Computed values

## CaNi2As2 (I4/mmm), arsenic-site silicon (Si_As), sublattice concentration 1/10
DFT (PBE) results
near-Fermi-level density of states (DOS, window half-width ≈ 0.4 eV): 0.554 states/eV per atom

## AlB2-type HfB2 (P6/mmm), neutral H interstitial, 24-atom cell
MS2 results
near-Fermi-level density of states (DOS, window half-width ≈ 0.4 eV): 0.125 states/eV per atom

## ordered Bi2S1.5Te1.5, sulfur-site phosphorus (P_S) (3-fold site) in a sheet, sublattice concentration 1/6
DFT (PBE) results
remark: doubtful
workfunction: 5.72 eV

## chalcopyrite copper aluminum telluride, (110) face, 6.4 Å thin film
PBE+D3(BJ) results
ionization energy: 5.04 eV

## chalcopyrite cadmium germanium diarsenide, (110) face, 8.4 Å thin film
SevenNet-l3i5 (machine-learned potential) results
surface energy: 0.44 J/m^2

## NiFe (P-6m2), (11-20) face, 3.7 Å thin film
DFT (PBEsol) results
average distance from each atom to its closest neighbor: 2.381 Å
vertical distance between the film's topmost and bottommost nuclei: 2.392 Å
minimum distance between any two atoms: 2.340 Å

## silver(I) chloride (F-43m)
DFT (r2SCAN) results
static relative permittivity: 6.1
experimental value: AgCl (Fm-3m): static permittivity = 12.3 (at 2 MHz)

## perovskite BaZrS3 (Pnma)
DFT (r2SCAN) results
cell parameter a: 7.130 Å
cell length b: 10.03 Å
length of lattice vector c: 7.034 Å
density: 4.289 g/cm^3
average distance from each atom to its closest neighbor: 2.672 Å
Zr–neighbour distance averaged over the 6 closest atoms: 2.552 Å
experimental value: a = 7.053, b = 9.973 Å (orthorhombic distorted perovskite (GdFeO3 type), powder, Pnma setting, X-ray diffraction, on the paper's own axes)

## ordered PbSe0.5Te0.5 (Pmc21), (110) face, 6.3 Å thin film
DFT (PBEsol) results
average distance from each atom to its closest neighbor: 2.903 Å
vertical distance between the film's topmost and bottommost nuclei: 3.351 Å
minimum distance between any two atoms: 2.785 Å

## ordered NbW0.5Mo0.5 (Pmm2)
DFT (PBEsol) results
near-Fermi-level density of states (DOS, window half-width ≈ 0.4 eV): 0.677 states/eV per atom

## Ti3W3Al2C4 (P-3m1), aluminum-site iron (Fe_Al), 25% Fe doping
DFT (PBEsol) results
near-Fermi-level density of states (DOS, window half-width ≈ 0.4 eV): 0.410 states/eV per atom
spin polarization P close to the Fermi level: -3.39 %
net magnetic moment of the simulation cell (spin only): 1.559 μ_B
largest local spin magnetic moment μ_spin: 1.851 μ_B

## Fe3CoPdNi (Amm2), (010) face, 3.7 Å thin film
MACE-MPA-0 (machine-learned potential) results
surface energy: 1.82 J/m^2

## Mg2CdAs2 (P-4m2)
TPSS results
formation enthalpy: -0.41 eV per atom

## GST-124 (R3m), freestanding sheet, 1-layer
rev-vdW-DF2 results
average distance from each atom to its closest neighbor: 2.981 Å
out-of-plane distance between the outermost atoms: 11.15 Å
cell parameter a: 4.236 Å

## Sn2Pb2SSe2Te (Pmmm)
DFT (PBEsol) results
Sn–neighbour distance averaged over the 6 closest atoms: 3.034 Å

## Ti2CN (R-3m), (10-10) face, 5.2 Å thin film
optB86b-vdW results
remark: doubtful: it includes the strain energy of another functional's geometry
surface energy: 3.90 J/m^2